Computed values

crystal & space group & system & theory & volume per atom [Å³/atom] & observed \\
\hline
1T-HfS2 & P-3m1 & +1% uniaxial strain along [0001] & vdW-DF-C09 & 21.6 & - \\
Na₄Cd₄P₂BiSb & Pm, No. 6 & - & r²SCAN & 25.2 & - \\
RhMo & Cmmm, No. 65 & - & r²SCAN & 14.7 & - \\
GaNiHf & P-62m, No. 189 & (0001) biaxial strain, ε = -3% & PET-OMat-S (machine-learned potential) & 15.3 & - \\
ordered Si₀.₂₅Ge₀.₇₅ & P3m1, No. 156 & (0001) biaxial strain, ε = -1.5% & Tersoff (force field) & 21.4 & - \\
Ti₄Mg₂CN & P-3m1, No. 164 & - & PBEsol & 14.8 & - \\
CoCu3Pt4 & P4/mmm & - & EAM (force field) & 12.8 & - \\
Ni2Ge & P63/mmc & - & PBEsol & 11.4 & - \\
platinum & R-3m, No. 166 & - & PBEsol & 15.1 & Pt (Fm-3m): volume = 15.09 Å³/atom (diffraction) \\
BaLuMn2O6 & P4/mmm & - & MACE-MPA-0 (machine-learned potential) & 11.8 & - \\
Li3Zn & Fm-3m & - & LDA & 14.9 & - \\
TaMnNiRh & I-4m2 & +1.5% uniaxial strain along [001] & PBEsol & 13.2 & - \\